First-principles data

Be₂SSe (#122) ([100] axis strained uniaxially by -0.8%) was studied in r2SCAN meta-GGA, where its unit-cell parameter c equals 10.06 Å, its volumetric mass density equals 3.403 g/cm3, its average nearest-neighbour interatomic distance equals 2.146 Å, its shortest bond length from Be to its first coordination sphere equals 2.119 Å, its distance from Be to its farthest first-shell neighbor equals 2.225 Å and its average transverse strain equals 0.230 %.
Within r2SCAN meta-GGA, BaMnGe (#129) (-3% (100) biaxial strain) (remark: doubtful: this method may have relaxed the cell to another structure than the given one) is found to have a unit-cell parameter c of 9.769 Å and a volumetric mass density of 4.841 g/cm3. In experiments on unstrained BaMnGe (P4/nmm), a = 4.521, c = 7.906 Å (diffraction).
LiRuAs₂O₆ (#146) was studied in DFT (PBEsol) (remark: not the ground state; doubtful), where its unit-cell parameter c equals 14.78 Å and its average As-site bond length (6 nearest neighbors) equals 2.300 Å.
scheelite-type LuVO4 (I41/a) (+2.4% biaxial strain in the (110) plane) was studied in r2SCAN meta-GGA, where its unit-cell parameter c equals 11.26 Å, its volumetric mass density equals 6.907 g/cm3, its average nearest-neighbour interatomic distance equals 1.819 Å, its shortest bond length from V to its first coordination sphere equals 1.718 Å, its distance from V to its farthest first-shell neighbor equals 1.740 Å and its out-of-plane strain ε_⊥ for the (110) orientation equals -2.053 %. Experimentally, unstrained LuVO4 (zircon type, I41/amd) has a density of 6.23 g/cm³.